| Formula | Space group | Case | Method | Result | experiment |
|---|---|---|---|---|---|
| orthorhombic CuGeNO | Pmc2_1 | (010) surface, film 13.5 angstroms in thickness | TASK | theoretical smallest direct gap 1.683 eV | - |
| orthorhombic CsPdRbSe2 | Imm2 | (100) surface, film 15.3 angstroms in thickness | HSE06 | theoretical smallest direct gap 0.803 eV | - |
| orthorhombic MgN2Sn | - | - | r²SCAN | theoretical smallest direct gap 1.580 eV | MgN2Sn (alloy, Fm-3m): band gap 2.3 eV |
| rhombohedral As4BGa4Sb | R3m | (11-20) surface, film 7.9 angstroms in thickness | BEEF-vdW | theoretical smallest direct gap 1.172 eV | - |
| trigonal InSiTe3 | P-31m | free-standing 2D crystal, 2-layer-thick film | HSE06+D3 | theoretical smallest direct gap 1.321 eV; hole mass (harmonic mean over directions) 0.310 m_e | - |
| triclinic AgPRb2S4 | P-1 | (001) surface, film 10.1 angstroms in thickness | mBEEF | theoretical smallest direct gap 3.011 eV | bulk AgPRb2S4 (P-1): band gap 2.6 eV (298 K, diffuse reflectance) |
| rhombohedral GeInTe | R-3m | free-standing 2D crystal, 1 layer thick | HSE06+D3(BJ) | theoretical smallest direct gap 0.805 eV | - |
| monoclinic ordered MoSe1.8Te0.2 | Cm | free-standing 2D crystal, 1 layer thick | r2SCAN+D3(BJ) | theoretical smallest direct gap 1.523 eV | MoSe1.8Te0.2 (alloy, P63/mmc): optical gap 1.49 eV (1 layer, photoluminescence peak) |
| MgZn4O5 | Immm | (010) surface, 4.3 Å film | HSE06 | theoretical smallest direct gap 2.731 eV | Zn0.8Mg0.2O (alloy, Fm-3m): smallest direct gap 4.73 eV (film, abstract says band gap) |
| zircon-type CeO4Si | - | (100) surface, film 10.5 angstroms in thickness | HSE06 | theoretical smallest direct gap 3.095 eV | - |
| CuSnSbSe3 | P21/m | - | HSE06 | theoretical smallest direct gap 0.854 eV | - |
| rhombohedral PbSnTe2 | R-3m | (11-20) surface, film 4.5 angstroms in thickness | HSE06 | theoretical smallest direct gap 1.489 eV | - |
| monoclinic Pb4SSe4Sn | C2/m | (100) surface, film 12.3 angstroms in thickness | PBEsol | theoretical smallest direct gap 0.680 eV | - |
| monoclinic ordered In2S1.5Se1.5 | Pm | - | rVV10 | theoretical smallest direct gap 0.381 eV | - |
| monoclinic GaN4ScY2 | C2/m | - | HSE06 | theoretical smallest direct gap 2.414 eV | - |
| WMo2S6 | Cm | sheet, 1 layer | rVV10 | theoretical smallest direct gap 1.559 eV | - |